## LaYO3 (lanthanum yttriate) in R-3, R-3 atomic arrangement with 61% mixed pairs
HSE06 hybrid DFT results
lattice constant a: 5.961 Å
lattice constant c: 15.53 Å
density: 5.749 g/cm³
mean distance to the nearest neighbour: 2.274 Å

## Fe3Ni5 in P4/mmm, at 6 GPa
SevenNet-l3i5 (machine-learned potential) results
volume: 11.0 Å³ per atom

## PtZrSi in Pnma, uniaxial strain ε = +2.4% along [100]
optPBE-vdW results
volume: 16.9 Å³ per atom
experimental value: unstrained PtZrSi (Pnma): volume 16.17 Å³/atom (295 K, diffraction)

## Hf3SSe2Te3 in P3m1
r2SCAN+rVV10 results
volume: 27.4 Å³ per atom

## C18H12N6NiS4 in P-1, at 1 GPa
HISS results
computed band gap: 2.39 eV

## Zn2AgMgSe4 in P1
HSE06 hybrid DFT results
computed band gap: 0.00 eV

## Mg4CsPAs2 in P4/mmm
OFR2 results
hole mass (harmonic mean over directions): 1.080 m_e

## NaH in P63mc, on the lattice of AgH
DFT (PBEsol) results
mean distance to the nearest neighbour: 1.913 Å
mean distance from the Na site to its 4 nearest neighbours: 1.920 Å

## Bi2PtPdO8 in P2/m, in the unit cell of NiPtBi2O8
optPBE-vdW results
computed band gap: 0.00 eV

## AlCu2Rh2Ti3 in Pmm2, biaxial ε∥ = +2.4%, (001) plane
MS-B86bl results
density of states within about 0.2 eV of the Fermi level: 0.892 states/eV per atom

## Na2K2PoSe in P4/nmm
DFT (PBEsol) results
mean electron mass: 0.18 electron masses

## NaTaF6 (sodium hexafluorotantalate) in Fm-3m, biaxial ε∥ = +2%, (111) plane
DD-r2SCANH results
computed smallest direct gap: 13.10 eV

## AlPb4Ca5 in P4/mmm
DFT (PBEsol) results
density of states within about 0.2 eV of the Fermi level: 0.395 states/eV per atom

## ordered AlAs0.8Sb0.2 in Imm2, biaxial ε∥ = +2.4%, (001) plane
DFT-LDA results
energy relative to the unstrained cell: 8.228 meV/atom
mean in-plane stress, positive in tension: 2.300 GPa

## Zn2Pd5Cd in I4/mmm
DFT-LDA results
density of states within about 0.4 eV of the Fermi level: 0.356 states/eV per atom

## CuFr2Br5 in P4/mmm
DFT (PBEsol) results
energy of formation: -1.11 eV per atom